DFT results

Nb3Au2 (I4/mmm); r2SCAN+SOC; volume per atom 18 Å^3/atom; vs measured: volume 17.34 Å³/atom (diffraction)
KNaAl2Ge2 (P4mm); PET-OMAD-S (machine-learned potential) (remark: without LO-TO splitting); top zone-centre optical mode 315 cm^-1
Rb2CsRuF6 (Fm-3m); GGA-PBEsol; net magnetic moment μ 0.1 μB/atom
NbWTe4 (Cm); LAK (remark: doubtful: it includes the strain energy of another functional's geometry); formation energy from the elements -0.2 eV per atom
MgNi2 (Fd-3m); GGA-PBEsol; incompressibility 141 GPa
Ag3TlZrS4 (P-43m); BEEF-vdW; lowest Γ-point phonon frequency excluding acoustic modes (imaginary reported as negative) 29.47 cm^-1
FeSe (P63/mmc); TM (remark: not the ground state); volume per atom 16 Å^3/atom; vs measured: volume 17.06 Å³/atom (diffraction)
TaNbCr2Co2 (Imm2); PET-OMat-S (machine-learned potential); arithmetic mean of the Voigt and Reuss shear moduli 85.04 GPa; Young's modulus E in the Hill approximation 224.8 GPa; VRH Poisson's ratio 0.322; longitudinal sound velocity vl (polycrystalline) 5.595 km s⁻¹; aggregate shear-wave velocity VS 2.867 km s⁻¹; elastic-constant Debye temperature TD 403.9 K
MgPd4Zn2Ga (Cmmm); r²SCAN; volume per atom 14 Å^3/atom
FePt2Co (Pmmm); GGA-PBEsol; net magnetic moment μ 1.4 μB/atom
Sn2GeSe3 (C2/c); r²SCAN; lattice parameter along the a axis 7.262 Å; b-axis length 12.47 Å; c lattice constant 7.202 Å; mass density 5.898 g/cc; average distance from each atom to its closest neighbor 2.840 Å; angle β between the conventional lattice vectors a and c 109.1 °
Ba2ScBiSn2O9 (Cmmm), constrained to the Ba2ScBiPb2O9 lattice; HSE; calculated energy band gap 3.0 eV